Simulation summary

monoclinic Sr5N2Se2 (space group C2/m), at 4 GPa by hybrid DFT (HSE06) → calculated smallest direct gap 1.925 eV, hole mass (harmonic mean over directions) 1.164 m_e
tetragonal ordered Fe3Sn0.5Si0.5 (space group P4/mmm) by PBEsol+DMFT → largest lasting moment of a d shell in the paramagnet 2.389 μB, largest instantaneous moment of a d shell 2.629 μB
Cd3Hg2S3Te2 (space group I-4m2), +1.2% uniaxial strain along [001] by hybrid DFT (HSE06) → mean transverse strain -0.481 %
orthorhombic Cs3RbPd2H4 (space group Amm2) by DFT (r2SCAN) → volume 26.2 Å³/atom
orthorhombic Cs2Li2HfS4 (space group C222) by DFT-PBEsol → hole mass (harmonic mean over directions) 1.262 m_e
cubic BaAu (space group Pm-3m) by DFT-PBEsol → volume 30.1 Å³/atom [measured: BaAu (Pnma): volume 32.83 Å³/atom (diffraction)]
orthorhombic AuZnGa2 (space group Cmcm) by PET-OMat-S (machine-learned potential) → formation energy -0.13 eV/atom
D022 NbPd3 by hybrid DFT (HSE06) (remark: doubtful: it includes the strain energy of another functional's geometry) → formation energy -0.55 eV/atom
tetragonal Al4SbSe3 (space group I4/mmm) by mBEEF (remark: doubtful: it includes the strain energy of another functional's geometry) → formation energy -0.30 eV/atom
BaGd2S3 (space group C2/m) by HISS → magnetic moment 0.00 μB/atom
rhombohedral GaAl6N4As3 (space group R3m) by PET-MAD-S 1.6 (machine-learned potential) → volume 15.0 Å³/atom
tetragonal Ti4PdCu (space group P4/mmm) by vdW-DF3-opt1 → density of states within about 0.2 eV of the Fermi level 0.558 states/eV per atom
trigonal PdNi4Cu4In3 (space group P3m1), at 3 GPa by hybrid DFT (HSE06) → density of states within about 0.4 eV of the Fermi level 0.336 states/eV per atom
Li3N (space group P6/mmm), +1% biaxial strain in the (0001) plane by DFT (LDA) → volume 11.0 Å³/atom [measured: unstrained Li3N (P6/mmm): volume 11.36 Å³/atom (diffraction)]
L10 FeNi (space group P4/mmm), at 8 GPa by DFT-PBEsol → density of states within about 0.2 eV of the Fermi level 0.634 states/eV per atom, mean Fermi velocity 4.452 10⁵ m/s, spin polarisation near the Fermi level -18.62 %, largest spin moment on one atom 2.426 μB [measured: Fe0.5Ni0.5 (alloy, Fm-3m) at ambient pressure: ordered moment 2.54 μB (single crystal, for Fe, 300 K, disordered, neutron scattering)]
monoclinic Ge2S2SeTe (space group Cm) by r2SCAN+rVV10 → volume 23.3 Å³/atom
tetragonal Cd7STe6 (space group I-4m2) by DFT (r2SCAN) → electron effective mass 0.09 m_e
rhombohedral ordered CdS0.25Te0.75 (space group R3m), on the lattice of Hg4STe3 by hybrid DFT (HSE06) → calculated smallest direct gap 1.080 eV
hexagonal SrNiO3, +1.5% uniaxial strain along [1-100] by PET-OMat-S+D3(BJ) (machine-learned potential) → energy relative to the unstrained cell 1.312 meV/atom, uniaxial stress, positive in tension 2.340 GPa
C14H14N4O4 (space group P-1), +4.5% biaxial strain in the (100) plane, other dimensions held by HSE06+D3 → calculated smallest direct gap 3.246 eV
La2CuO4 (space group Cmce) by DFT (r2SCAN) → volume 13.6 Å³/atom [measured: volume 13.63 Å³/atom (diffraction)]
BaPt2Si (space group P63/mmc) by hybrid DFT (HSE06) → density of states within about 0.2 eV of the Fermi level 0.441 states/eV per atom
cubic CrGa (space group Fd-3m) by DFT (r2SCAN) → calculated band gap 0.00 eV
hexagonal TlAs2 (space group P6/mmm) by MACE-MPA-0 (machine-learned potential) → volume 23.6 Å³/atom